First-principles data

Formula  Space group  Case  expt.  Functional  Volume [Å³/atom]
cubic cesium hexabromoselenate(IV) (Cs2SeBr6)  No. 225  -  -  PBE  38.2
rhombohedral B5P3As2  No. 160  -3% uniaxial strain along [0001]  -  PBEsol  12.1
Cs2CuInBr6  Fm-3m  at 1.5 GPa  -  SevenNet-l3i5 (machine-learned potential)  31.0
LaYCo4Cd4As4  Pm  -  -  PBEsol  17.7
Ba2ZrTiO6  Fm-3m  -  -  MACE-MPA-0 (machine-learned potential)  14.2
trigonal Pb3SSe2  No. 164  -  -  MACE-MPA-0 (machine-learned potential)  29.2
tetragonal Fe3Co2Ni7  No. 115  -2.4% biaxial strain in the (001) plane  -  PBEsol  10.4
tetragonal NaPdPSe4  No. 140  -0.5% biaxial strain in the (100) plane  -  PBEsol  25.7
monoclinic ordered Si0.5Ge0.125Sn0.375  No. 3  +2% uniaxial strain along [010]  -  PBEsol  25.5
monoclinic MgZn2O3  No. 8  +3.6% biaxial strain in the (100) plane  -  r2SCAN  12.2
trigonal ordered Ga0.5Al0.5As  No. 156  -  -  PET-MAD-S 1.6+D3(BJ) (machine-learned potential)  22.5
monoclinic Bi5SbSe4Te5  No. 8  +1.2% biaxial strain in the (001) plane  -  SevenNet-l3i5+D3(BJ) (machine-learned potential)  31.1
Zn2SSe  P3m1  +1% biaxial strain in the (0001) plane  -  LDA  20.8
SnSiO4  Pmn21  -2.4% biaxial strain in the (001) plane  -  rigid-ion Morse (force field)  9.9
Sn2PtSe6  P-3m1  at 1.5 GPa  -  PET-OMat-S+D3(BJ) (machine-learned potential)  22.6
GaAlNP  P3m1  +3% uniaxial strain along [0001]  -  PBE  16.0
In2Ga3As5  R3m  +0.75% biaxial strain in the (0001) plane  -  PET-MAD-S 1.6+D3(BJ) (machine-learned potential)  25.0
hexagonal NbWSe4  No. 187  -  -  PBE+D3(BJ)  20.4
hexagonal trisodium antimonide  No. 194  +0.8% biaxial strain in the (0001) plane  unstrained Na3Sb (P63/mmc): volume = 29.48 Å³/atom (diffraction)  PBE  30.3
trigonal CdMnSe2  No. 156  -  -  SevenNet-0 (machine-learned potential)  27.9
rhombohedral ordered AlAs0.75Sb0.25  No. 160  at 4 GPa  -  GFN1-xTB (tight binding)  21.4
monoclinic ordered Sc0.125Ga0.375Al0.5N  No. 8  -  -  r2SCAN  11.3
rhombohedral ordered CdS0.2Se0.4Te0.4  No. 160  +1% uniaxial strain along [0001]  -  SevenNet-0 (machine-learned potential)  31.7
tetragonal KNa2SbI6  No. 83  -  -  PBE+D3(BJ)  44.5